- CN4Zr5 (#166), ε_biax = -0.8% in the (10-10) plane: GGA-PBEsol cell volume per atom 11.9 Å³ per atom
- indium aluminum antimonide InAl2Sb3 (#8): MACE-MPA-0 (machine-learned potential) cell volume per atom 31.8 Å³ per atom
- L21 FeRh2Sn: GGA-PBEsol cell volume per atom 14.7 Å³ per atom
- ScZnTlC2 (P-4m2), at 5 GPa: MACE-MPA-0 (machine-learned potential) cell volume per atom 15.4 Å³ per atom
- CSeSnZn (#24), -1.5% [010] uniaxial strain: GGA-PBE cell volume per atom 19.8 Å³ per atom
- Mg2PdAl (F-43m): PET-MAD-S 1.6 (machine-learned potential) cell volume per atom 16.5 Å³ per atom
- AgB2LiSi2 (#164): BLYP cell volume per atom 14.7 Å³ per atom
- mercury antimonide Hg3Sb2 (#224): PET-OMat-S (machine-learned potential) cell volume per atom 32.6 Å³ per atom
- rock-salt MgSe (#225): GGA-PBE cell volume per atom 20.8 Å³ per atom
- WC-type NW: GGA-PBE cell volume per atom 10.3 Å³ per atom; vs experimental value: volume 10.23 Å³/atom (diffraction)
- mercury oxide HgO (#186): GGA-PBE cell volume per atom 18.6 Å³ per atom; vs experimental value: HgO (Imm2): volume 16.13 Å³/atom (diffraction)
- hexagonal Na3Sb (#194): RPBE cell volume per atom 31.2 Å³ per atom; vs experimental value: volume 29.48 Å³/atom (diffraction)